DFT results

Compound, Symmetry, Method, Volume per atom [Å3/atom], measured
C1 In1 Ta2, R3̄m, r2SCAN, 16, -
Ni1 Pd2 Tc3, Pmmn, r2SCAN, 14, -
Ga1 N1 Ni4, Cmmm, r2SCAN, 10, -
La5O5(O2)3, Cm, r2SCAN, 16, -
Hg1 In2 Ir1, P4₂/mnm, r2SCAN+rVV10, 22, -
kesterite Cu₂CdGeS₄, -, r2SCAN+rVV10, 20, Cu2CdGeS4 (Pmn21): volume 19.85 Å³/atom (diffraction)
Ta3Sb5O16, P1, r2SCAN, 14, -
ordered Na₀.₅Li₀.₅CdAlF₆, I4₁/acd, r2SCAN+rVV10, 12, -
Mg3 Mo7 O24, P1̄, r2SCAN+U, 17, -
InGa4Sb5, I-4, HSE06, 30, -
MgGa2Al2O7, P21/m, r2SCAN, 10, -
Ca3 Pt2, P4/mbm, r2SCAN, 24, -
Bi1 Hf17 O48 Sn6, P2, r2SCAN, 12, -
brucite-type Mn(OH)₂, -, r2SCAN+U+rVV10, 9, "volume 8.20 Å³/atom (300 K, diffraction)"
Ir1 Nb1, Pmma, r2SCAN, 16, Ir1 Nb1 (P4/mmm): volume 15.66 Å³/atom (diffraction)
N6 Sc1 Ta3, P1, r2SCAN, 13, -